First-principles data

Task: estimate the PBEsol result for lead-site gallium (Ga_Pb) in Rb2PbCl6 (rubidium hexachloroplumbate) in Fm-3m, #225 (sublattice concentration 1/4).
Answer: calculated maximum gap around the Fermi energy 2.149 eV

Measurements on CdSnP2 (I-42d) find a formation enthalpy of -89.8 kJ/mol.
Task: estimate the LDA result for cadmium tin phosphide chalcopyrite.
Answer: E_form -0.06 eV atom⁻¹

Q: What does PBE give for HfTi4N5 in Immm?
A: The electronic DOS in a window of about ±0.2 eV centered on the Fermi energy is 0.419 states/eV per atom.

Q: What does LDA give for ScAl2N3 in Cm, #8?
A: The ρ_calc is 3.444 g cm⁻³, the nearest-neighbor distance averaged over all atoms is 1.905 angstrom, the cell length a is 11.47 angstrom, the unit-cell parameter b is 3.216 angstrom, the lattice constant c is 7.523 angstrom and the conventional unit cell angle β is 101.5 °.

Task: estimate the r²SCAN result for a neutral molybdenum-site vacancy (V_Mo) in WMoN2 in P3m1, #156 (36-atom supercell).
Answer: electronic DOS in a window of about ±0.4 eV centered on the Fermi energy 0.491 states/eV per atom

Q: What does PBEsol give for Sr2PdO3 (001) in Immm, #71 (12.7 Å thick film)?
A: The surface energy γ is 0.67 J m-2.

Q: What does r2SCAN+rVV10 give for a (11-20)-oriented film of As (arsenic) (thickness ≈ 10 Å, Sb substituted for the outermost As) (remark: doubtful: the gap is so narrow that the bands may be crossed or inverted)?
A: The calculated minimum direct band gap is 0.214 eV.

Q: What does PBEsol give for CdMnTe2 (11-20) in P-3m1, #164 (6.2 Å thick film)?
A: The magnetization M is 1.17 μ_B/atom.

Q: What does r2SCAN+SOC give for Nb2Mo3 (100) in C2/m, #12 (13.0 Å thick film)?
A: The electronic DOS in a window of about ±0.2 eV centered on the Fermi energy is 0.713 states/eV per atom.

Q: What does PBEsol give for Co3NiCu2 (100) in C2/m, #12 (8.3 Å thick film)?
A: The magnetization M is 0.94 μ_B/atom.

When bulk CsCl (CsCl type, Pm-3m) is measured, the band gap is 8.3 eV (mostly low-temperature values).
Q: What does HSE06 give for beta-cesium chloride (110) (9.8 Å thick film)?
A: The calculated minimum direct band gap is 5.422 eV.

Q: What does LDA give for Bi2NbVO8 (100) in I-4m2, #119 (11.1 Å thick film) (remark: doubtful: it includes the strain energy of another functional's geometry)?
A: The surface energy γ is 0.46 J m-2.

Task: estimate the r2SCAN+SOC result for a neutral zirconium-site vacancy (V_Zr) (site 2 of 2) in Zr3TiN4 in P4/mmm, #123 (+0.75% biaxial strain in the (001) plane, 32-atom supercell).
Answer: electronic DOS in a window of about ±0.4 eV centered on the Fermi energy 0.294 states/eV per atom

Q: What does PBE+D3(BJ) give for HfZrSe2Te2 in Pm, #6?
A: The cell length a is 6.359 angstrom, the unit-cell parameter b is 3.795 angstrom, the lattice constant c is 6.585 angstrom, the ρ_calc is 7.136 g cm⁻³, the nearest-neighbor distance averaged over all atoms is 2.734 angstrom and the conventional unit cell angle β is 90.06 °.

Task: estimate the MS2 result for an ultrathin sheet of PbZnSe2 in R3m, #160 (thickness of 2 layers).
Answer: VBM depth below vacuum 5.81 eV

Task: estimate the HSE06@PBE result for Ga2AlPAs2 (100) in I-4m2, #119 (5.9 Å thick film).
Answer: calculated band gap E_g 0.85 eV

Task: estimate the PBE result for lanthanum-site strontium (Sr_La) in lanthanum dititanate pyrochlore (sublattice concentration 1/8) (remark: doubtful: the moment doesn't fit the electron count, so bands are partly filled on this k-mesh).
Answer: total spin magnetic moment of the cell 0.568 μ_B and largest on-site spin moment 0.050 μ_B

Task: estimate the HSE06@PBE result for KInS2 (11-20) in R-3m, #166 (3.9 Å thick film).
Answer: VBM depth below vacuum 5.98 eV

Task: estimate the BLYP result for Zn2Ge2As3P in C2, #5.
Answer: energy relative to the composition-weighted average of ZnGeAs2 and ZnGeP2 in their I-42d forms 4.042 meV atom⁻¹

Experimentally, Au3Zn (Cmce) has a volume of 16.26 Å³/atom (diffraction).
Task: estimate the PBE result for Au3Zn in P-6m2, #187.
Answer: volume 17.2 Å3/atom

Task: estimate the LDA result for MgCdCl4 in C2/m, #12.
Answer: direction-averaged hole mass m_h (harmonic mean) 1.396 m_e

Q: What does PBE give for InAl4P3As2 in Cm?
A: The cell length a is 13.32 angstrom, the unit-cell parameter b is 4.012 angstrom, the lattice constant c is 9.832 angstrom, the ρ_calc is 3.380 g cm⁻³, the nearest-neighbor distance averaged over all atoms is 2.428 angstrom and the conventional unit cell angle β is 119.5 °.

Q: What does LDA give for SnPbO2 in P4mm?
A: The isotropic shear modulus μ (Hill approximation) is 25.35 GPa and the E_Hill is 64.21 GPa.

Q: What does HSE06 give for Ge2SnSiO8 in P1?
A: The calculated band gap E_g is 5.16 eV.